{"formula": "KLaInTaO6", "sg": "P4mm", "xc": "MACE-MPA-0 (machine-learned potential)", "remark": "without LO-TO splitting", "highest-frequency Γ mode without LO–TO splitting [1/cm]": 763}
{"formula": "iron selenide FeSe", "sg": "Fm-3m, cubic", "case": "under 3 GPa pressure", "xc": "DFT (PBEsol)", "compression modulus [GPa]": 91, "lab value": "FeSe (tetragonal, P4/nmm): bulk modulus 30 GPa (high-pressure X-ray diffraction)"}
{"formula": "ZrHf3C2N2", "sg": "I4/mmm, tetragonal", "xc": "SevenNet-0 (machine-learned potential)", "V/N [Å^3/atom]": 12}
{"formula": "iron aluminum hydride Fe3AlH", "sg": "Pm-3m, cubic", "xc": "DFT (LDA)", "magnetic moment per atom [μB/atom]": 1.2}
{"formula": "lithium tantalum niobium oxide Li2TaNbO6", "sg": "R3, rhombohedral", "case": "under uniaxial strain of +3% in the [0001] direction, other dimensions fixed", "xc": "HSE06@PBE", "calculated Eg (direct) [eV]": 5.439}
{"formula": "beta-Co", "case": "-1% uniaxial deformation along [110]", "xc": "PET-OMat-S (machine-learned potential)", "V/N [Å^3/atom]": 11, "lab value": "unstrained Co (Fm-3m): volume 11.13 Å³/atom (diffraction)"}
{"formula": "tantalum hafnium vanadium silicide Ta3Hf4VSi8", "sg": "Pmm2, orthorhombic", "xc": "PET-OMat-S (machine-learned potential)", "V/N [Å^3/atom]": 17}
{"formula": "TaTiSe4", "sg": "P-6m2", "xc": "r2SCAN+D3(BJ)", "V/N [Å^3/atom]": 22}
{"formula": "magnesium tin oxide MgSnO2", "sg": "P3m1, trigonal", "case": "using the MgZnO2 cell parameters", "xc": "DFT (LDA)", "remark": "doubtful: the gap is so narrow that the bands may be crossed or inverted", "calculated Eg (direct) [eV]": 0.886}
{"formula": "MgTc4O8", "sg": "R-3m", "xc": "SevenNet-l3i5 (machine-learned potential)", "VRH shear modulus G [GPa]": 12.94, "Hill Young's modulus EH [GPa]": 36.95, "C11 [GPa]": 121.4, "C12 [GPa]": 79.07, "C13 [GPa]": 66.12, "C33 [GPa]": 104.0}
{"formula": "GaInPSb", "sg": "Pmm2, orthorhombic", "xc": "DFT (LDA)", "compression modulus [GPa]": 62}
{"formula": "ZrMoCS", "sg": "P-6m2", "case": "P-6m2 order with 0% unlike pairs", "xc": "DFT (PBE)", "electronic DOS in a window of about ±0.4 eV centered on the Fermi energy [states/eV per atom]": 0.526}
{"formula": "ruthenium germanide Ru2Ge", "sg": "P63/mmc, hexagonal", "case": "under 4.5 GPa pressure", "xc": "DFT (r2SCAN)", "electronic DOS in a window of about ±0.2 eV centered on the Fermi energy [states/eV per atom]": 0.923, "spin polarisation near the Fermi level [%]": -50.29, "highest spin magnetic moment among all atomic sites [μ_B]": 1.108}
{"formula": "Pd", "xc": "DFT (PBE)", "V/N [Å^3/atom]": 15, "lab value": "volume 14.75 Å³/atom (diffraction)"}
{"formula": "SrSbP", "sg": "P4/nmm, tetragonal", "case": "+2.4% biaxial (001) strain at constant perpendicular cell length", "xc": "LAK", "remark": "doubtful: the k-mesh, or the interpolation on it, may be too coarse", "electronic DOS in a window of about ±0.2 eV centered on the Fermi energy [states/eV per atom]": 0.116}
{"formula": "copper manganese phosphide CuMnP", "sg": "P4/nmm, tetragonal", "case": "-2.4% uniaxial deformation along [100]", "xc": "DFT (PBE)", "magnetic moment per atom [μB/atom]": 0.0}